| Formula | Space group | Case | observed | Functional | Theoretical min. direct gap [eV] |
|---|---|---|---|---|---|
| ordered WSe₁.₅S₀.₅ | No. 8 | nanosheet, 2 layers thick | - | HSE06 | 1.862 |
| SnSi3H | - | sheet | - | vdW-DF-cx | 0.897 |
| Sb₂Se₂Te | No. 166 | nanosheet, number of layers: 1 | - | HSE03 | 1.227 |
| ordered AlP₀.₅As₀.₅(112̄0) | No. 160 | 3.9 Å thick | - | LDA | 2.159 |
| tetragonal barium tetrafluorostannate | - | nanosheet, 2 layers thick | - | PBEsol | 3.308 |
| chalcopyrite magnesium silicon arsenide(110) | - | 10.5 Å thick | bulk MgSiAs2 (I-42d): band gap 1.83 eV | r2SCAN | 1.136 |
| chalcopyrite beryllium silicon nitride(110) | - | 10.1 Å thick | - | HSE06 | 3.946 |
| LiAuF₆ (lithium hexafluoroaurate) | No. 148 | - | - | PBE | 2.005 |